DFT results

compound & symmetry & system & functional & remark & result & experiment \\
\hline
rhombohedral SnHfO$_4$ & No. 166 & - & HSE06@PBE & - & calculated energy band gap 3.80 eV & - \\
orthorhombic boron nitride & No. 42 & - & GW (G₀W₀@PBE) & - & calculated smallest direct gap 6.247 eV & BN (hexagonal (h-BN), P63/mmc): smallest direct gap = 6.4 eV (film, 300 K, photocurrent spectroscopy) \\
trigonal Hg$_3$Zn$_3$S$_3$TeSe$_2$ & No. 157 & on the lattice of Cd3Hg3S3TeSe2 & PBEsol & - & mean NN distance 2.511 angstrom; average of the 4 shortest interatomic distances from the Zn site 2.564 angstrom & - \\
hexagonal VNbN$_2$ & No. 189 & - & PBEsol & - & density ρ 7.448 g/cm³; mean NN distance 2.126 angstrom; lattice parameter along the a axis 4.918 angstrom; lattice parameter c 5.489 angstrom & - \\
rock-salt ZnO & Fm-3m & - & PET-OMAD-S (machine-learned potential) & - & ΔE relative to P42/mnm 79.60 meV/atom & - \\
hexagonal Co$_{12}$Hf$_2$P$_7$ & No. 174 & spins ferromagnetic & PBEsol & - & density of electronic states g(E) within roughly 0.4 eV on either side of the Fermi level 0.752 states/eV per atom; electron spin polarization in an energy window around E$_F$ -14.04 %; maximum local spin moment 0.612 μ_B & - \\
orthorhombic lead indium niobate & No. 25 & on the lattice of Pb2InVO6 & PBE & - & calculated energy band gap 2.12 eV & - \\
tetragonal SnPbO$_2$ & No. 99 & - & rev-vdW-DF2 & - & wavenumber of the lowest-lying optical phonon at the Brillouin zone centre (negative if imaginary) 97.70 cm-1 & - \\
cubic perovskite NbSrO$_3$ & No. 221 & - & PBE & - & cell volume per atom 13.3 Å³ per atom & NbSrO3 (Pnma): volume = 13.07 Å³/atom (diffraction) \\
TiWCP & P-6m2 & +1% uniaxial strain along [0001], other dimensions held & PBE & - & calculated energy band gap 0.00 eV & - \\
PdNi3Ge2Si2 & Pm & at 5 GPa & PBEsol & - & maximum first-shell Pd–neighbour separation r$_{max}$ 2.878 angstrom; ΔV/V$_0$ -2.789 % & - \\
CoCu & R-3m & - & LAK & - & cell volume per atom 12.0 Å³ per atom & - \\
trigonal Pd$_6$TiGe$_3$Si$_3$ & No. 156 & - & RPBE & not the ground state & net magnetization 0.08 μB/atom & - \\
rhombohedral AlFeLa$_2$O$_6$ & No. 148 & - & PET-OMat-S (machine-learned potential) & - & single-crystal elastic constant C44 89.16 GPa & - \\
monoclinic VHfO$_4$ & No. 7 & +0.75% biaxial strain in the (010) plane & PBEsol & - & density of electronic states g(E) within roughly 0.4 eV on either side of the Fermi level 0.348 states/eV per atom; electron spin polarization in an energy window around E$_F$ 97.08 %; maximum local spin moment 0.756 μ_B; strain energy per atom 1.138 meV/atom; ⟨σ$_∥$⟩ (tension positive) 2.360 GPa & - \\
Nb3TaC4 & R-3m & - & PBE & - & heat of formation -0.63 eV per atom & - \\